DFT results

Compound & Space group & System & measured & Functional & Result \\
\hline
MgZr2N & R-3m, No. 166 & interstitial B & - & DFT-r2SCAN & change in total magnetization of the cell upon insertion of one B atom 0.00 Bohr magnetons \\
Pd13Se2 & P-1 & (001) surface & - & DFT-r2SCAN & meta-GGA (r2SCAN) adsorption energy for *H -0.58 eV; meta-GGA (r2SCAN) adsorption energy for *S -1.60 eV; r2SCAN adsorption energy of H relative to that of S 1.02 eV \\
Co4Ga3Ge(21-31) & R3, No. 146 & - & - & DFT-r2SCAN & meta-GGA (r2SCAN) adsorption energy for *O -0.092 eV \\
Pb2CdO2Br2 & C2/m, No. 12 & - & - & r2SCAN+rVV10 & ρ_calc 7.46 g/cc; formation energy ΔE_cp relative to the most competing phases -30 meV/atom; cohesion energy 3.58 eV atom⁻¹ \\
rock-salt tantalum(IV) carbide & Fm-3m, No. 225 & ISPIN = 1 & TaC (B1, Fm-3m): cohesive energy = 1635 kJ/mol; TaC (fcc, Fm-3m): density = 14.5 g/cm³ & DFT-r2SCAN & ρ_calc 14.43 g/cc; cohesion energy 8.44 eV atom⁻¹; D(E_F) 0.299 per eV per atom \\
Zr5C4 & P-1 & (113) surface & - & DFT-r2SCAN & γ_surf 1.84 J/m^2 \\
HfSi2O6 & C2/c, No. 15 & interstitial Ag & - & DFT-r2SCAN & binding energy of a single interstitial Ag atom -3.62 eV; volume occupied by a single inserted Ag atom 14.3 Å3; change in total magnetization of the cell upon insertion of one Ag atom 1 Bohr magnetons \\
Pd5AuBi2 & Pmma, No. 51 & - & - & DFT-r2SCAN & formation energy from the elements -0.20 eV atom⁻¹ \\
Hf2ZrInN & Cmcm, No. 63 & - & - & DFT-r2SCAN & formation energy from the elements -1.01 eV atom⁻¹ \\
Gd2Co2Al & Immm & (001) surface & - & DFT-r2SCAN & WF 2.19 eV \\
Sc2Mg3Hg3 & R3m, No. 160 & - & - & DFT-r2SCAN & formation energy from the elements -0.37 eV atom⁻¹ \\
NbPtMoS7(40-1) & C2/m, No. 12 & - & - & r2SCAN+D4 & γ_surf 0.24 J/m^2 \\
rock-salt argentous fluoride & - & - & band gap = 2.8 eV (4.8 K) & r2SCAN+rVV10 & calculated band gap 0.00 eV \\
Gd2NiRu3 & P63/mmc & - & - & DFT-r2SCAN & maximum on-site magnetic moment 7.15 Bohr magnetons; magnetization 1.53 T; absolute value of the spin polarization at E_F 18 %; magnetic energy difference ΔE = E_other − E_FM (lowest-energy other order) 22 meV per magnetic atom \\
Bi3RuO7 & C2221, No. 20 & - & - & DFT-r2SCAN & formation energy from the elements -1.24 eV atom⁻¹ \\
In6Se7 & P21/m, No. 11 & - & band gap = 0.34 eV (monoclinic, In6Te7 type, indirect) & DFT-HSE06 & calculated band gap 0.31 eV \\
LiMn4O8 & P212121 & - & - & r2SCAN+U & bulk modulus 120 GPa \\
BiNb3O9 & P21/m & (021) surface & - & DFT-r2SCAN & γ_surf 0.85 J/m^2 \\
Zn4Te3Se & P-43m & interstitial I & - & r2SCAN+rVV10 & binding energy of a single interstitial I atom -2.90 eV; volume occupied by a single inserted I atom 44.3 Å3; change in total magnetization of the cell upon insertion of one I atom 1 Bohr magnetons \\
rock-salt YBi & Fm-3m & - & - & DFT-PBEsol & ρ_calc 8.15 g/cc; formation energy ΔE_cp relative to the most competing phases -181 meV/atom; D(E_F) 0.15 per eV per atom \\
NaMn7O12 & Im-3 & - & - & DFT-r2SCAN & atomic volume 9.7 Å3/atom \\
Cr2Ta2O11 & R-3m, No. 166 & - & - & r2SCAN+U+rVV10 & net spin moment 0.00 μB/atom \\
Ga2AlN3(010) & Imm2, No. 44 & - & - & DFT-PBEsol & ionization energy 5.96 eV \\
Y6Ir2O & C2/m, No. 12 & - & - & DFT-r2SCAN & formation energy from the elements -1.18 eV atom⁻¹ \\
AsS2 & C2 & - & - & optB86b-vdW & atomic volume 22.5 Å3/atom \\
C15 YIr2 & Fd-3m, No. 227 & - & - & revTPSS & net spin moment 0.00 μB/atom \\
GdAu & Cmcm, No. 63 & - & - & DFT-r2SCAN & formation energy from the elements -0.88 eV atom⁻¹ \\
Y8C3O2 & C2/m, No. 12 & - & - & DFT-r2SCAN & formation energy from the elements -1.27 eV atom⁻¹ \\
GeS2 & I-42d & (110) surface & - & the study of adsorption in HSE06+D4 (starting from r2SCAN's structures) & HSE06-D4 adsorption energy of CO -0.24 eV \\
Ti2Nb5Mo4 & C2/m, No. 12 & - & - & DFT-r2SCAN & net spin moment 0.00 μB/atom \\
Ce4Pd3Bi8 & P-4m2, No. 115 & - & - & r2SCAN+rVV10 & net spin moment 0.00 μB/atom \\
InGa3N4 & Cm, No. 8 & Pt atom occupying a Ga lattice site & - & the study of a defect (r2SCAN, against HSE06's band edges) & defect formation energy for a midgap Fermi level, minimized over the allowed atomic chemical potentials 6.09 eV; formation energy of the defect on its preferred site (Fermi level at midgap, most favourable chemical potentials) 6.00 eV \\